At the r2SCAN meta-GGA level, Rb2Co3S4 in Fmmm, #69 (remark: doubtful) shows a hole effective mass (harmonic mean over directions) of 2.242 m0.
At the PBE+U level, Ag2InCrF7 in Imma, #74 shows an average volume per atom of 15.7 Å³/atom.
At the rVV10 level, ReMoS2Te2 in P3m1 shows an E_form of -0.27 eV atom⁻¹.
At the DFT-LDA level, KTaO3 in R-3, #148 (remark: doubtful: it includes the strain energy of another functional's geometry) shows an E_form of -2.96 eV atom⁻¹. In experiments on KTaO3 (perovskite, Pm-3m), the formation enthalpy is -1408 kJ/mol (powder, calorimetry).
According to DFT (PBEsol), VMoGeSi3 in Amm2, #38 (at p = 4.5 GPa) has a D(E) averaged from about 0.2 eV below to about 0.2 eV above E_F of 0.359 states/eV per atom.
According to PET-MAD-S 1.6 (machine-learned potential), Zr3NbN4 in Cmmm (+1.12% shear strain between [001] and [010]) (remark: without LO-TO splitting) has a highest-frequency Γ mode without LO–TO splitting of 505 cm-1.
According to BLYP, Bi2CoNiO6 in P4mm, #99 has a computed bandgap energy of 0.00 eV.
According to PW91, TiTaAl2 in P4/mmm, #123 has a D(E) averaged from about 0.2 eV below to about 0.2 eV above E_F of 0.645 states/eV per atom.
According to MEAM (force field), gamma-TiAl (biaxially strained by +2.4% in the (100) plane, cell otherwise fixed) has an energy relative to the unstrained structure of 19.14 meV per atom and a mean in-plane stress (negative in compression) of 7.266 GPa.
According to MACE-MPA-0 (machine-learned potential), TaSnS4 in Cmmm, #65 (at p = 3 GPa) has an average volume per atom of 21.8 Å³/atom.
According to rev-vdW-DF2, ScGe2SbS5 in P3m1, #156 has a hole effective mass (harmonic mean over directions) of 1.177 m0.
According to DFT (PBEsol), ordered Mg0.5Zn0.5O in P3m1, #156 (biaxially strained by +3% in the (11-20) plane) has a lattice parameter along the a axis of 3.318 Å, a c-axis length of 5.284 Å, a volumetric mass density of 4.133 g/cm3, an average distance from each atom to its closest neighbor of 1.990 Å, a distance from oxygen to the closest atom in its first coordination shell of 1.979 Å and a largest O–ligand distance in the first coordination shell of 2.015 Å.
At the HSE06@PBE level, ordered Mg0.25Zn0.75O in P3m1, #156 (biaxially strained by +0.8% in the (0001) plane) shows a computed lowest direct bandgap of 2.989 eV. When Mg0.25Zn0.75O (alloy, P63mc) is measured, the band gap is 3.83 eV (film, optical absorption).
According to DFT (PBEsol), Co in Fm-3m has a second-order elastic constant C12 of 195.8 GPa, a second-order elastic constant C44 of 162.9 GPa and a maximum site-projected spin moment of 1.631 μB. As measured, it has a C12 of 160 GPa (298 K) and a C44 of 92 GPa (298 K). As measured, Co (cubic close-packed (fcc), nanocrystalline, Fm-3m) has an ordered moment of 1.8 μB (film, 21.6 nm, for Co, 300 K, SQUID magnetometry).
At the DFT (PBE) level, Cd2TiGeO6 in R3 (+2% biaxial strain in the (0001) plane, other dimensions held) shows a computed lowest direct bandgap of 2.094 eV.
According to GLLB-SC, PbSi9 in I-4, #82 (+3.6% shear, axes [110] and [001]) has a hole effective mass (harmonic mean over directions) of 0.239 m0.
At the rev-vdW-DF2 level, FeNbTe4 in Pm, #6 (biaxially strained by -1.5% in the (001) plane) shows a largest Fe–ligand distance in the first coordination shell of 3.003 Å and a perpendicular strain ε_⊥ along the (001) normal of 1.545 %.
At the PET-OMat-S (machine-learned potential) level, Nb2CoGaS2 in Pm shows an average volume per atom of 15.6 Å³/atom.
At the DFT (PBE) level, BaZrIn3Sn3 in P4mm, #99 shows a D(E) averaged from about 0.2 eV below to about 0.2 eV above E_F of 0.608 states/eV per atom.
At the rigid-ion Morse (force field) level, cubic SrZrO3 in Pm-3m, #221 shows a Debye temperature from elastic constants of 597.7 K.
At the DFT (PBE) level, TlO4I in F-43m, #216 shows an average volume per atom of 24.7 Å³/atom.
According to MACE-MPA-0 (machine-learned potential), Rh2Sb in Fm-3m has a K_0 of 147 GPa.
According to DFT (PBE), ordered Ge0.5Si0.5O2 in P2_1, #4 (+2% uniaxial strain parallel to [100]) has a computed bandgap energy of 3.98 eV.
According to r2SCAN+rVV10, NbRuAgAl in F-43m (remark: doubtful: it includes the strain energy of another functional's geometry) has an E_form of -0.13 eV atom⁻¹.
According to DFT (PBE), an atomically thin sheet of HfTeS2 (remark: doubtful) has a work function of 4.69 eV.
At the r2SCAN meta-GGA level, Mn2AuPd in Pmmm, #47 shows a magnetization M of 0.00 μB per atom.
According to r2SCAN+D3(BJ), ZrSnSe4 in P-3m1 (+1% biaxial strain in the (0001) plane) has an average volume per atom of 26.3 Å³/atom.
According to DFT (PBEsol), Pb7Sn in P3m1, #156 has a lowest zone-center optical phonon frequency (negative if imaginary) of 10.38 cm-1.
At the PBE+U level, K6TiCr2F18 in P321, #150 shows an E_form of -3.18 eV atom⁻¹.
At the PBE+D3 level, MgAl5 in P2/m, #10 shows an average volume per atom of 16.8 Å³/atom.
At the DFT (PBE) level, WO2 in P21/c (on the lattice of ZrO2) shows a D(E) averaged from about 0.4 eV below to about 0.4 eV above E_F of 0.819 states/eV per atom.
At the revPBE level, a sheet of VNbS4 shows a work function of 5.84 eV.